DFT results

orthorhombic FeAg5PdCu2 (Fmm2) by EAM (force field) → volume 15.3 Å³/atom
orthorhombic ordered In0.25Ga0.75As0.25P0.25Sb0.5 (I2_12_12_1) by PBEsol → volume 26.2 Å³/atom
tetragonal Sr2RhAgN (P4/mmm) by PBEsol → volume 21.5 Å³/atom
La4Y2C3Se3 (C2/m) by r2SCAN → volume 23.3 Å³/atom
tetragonal NiCu2Si (I-4m2) by PBEsol → volume 11.1 Å³/atom
Ge3Sn3Si2 (Cm) by r2SCAN → volume 26.2 Å³/atom
monoclinic Sc3Au2Ga4 (C2/m) by PBEsol → volume 17.7 Å³/atom
tetragonal W2Co (I4/mcm) by PBEsol → volume 13.8 Å³/atom
orthorhombic Cu2ZnGeS2Se2 (Pmn2_1) by WC → volume 20.3 Å³/atom
rock-salt MgTe by LAK → volume 27.1 Å³/atom; vs experiment: MgTe (P63mc): volume 32.42 Å³/atom (diffraction)
orthorhombic Ba2Sr3Pd (Immm) by PET-OMAD-S (machine-learned potential) → volume 47.3 Å³/atom
rhombohedral BaPdAg2 (R-3m) by PBEsol → volume 25.2 Å³/atom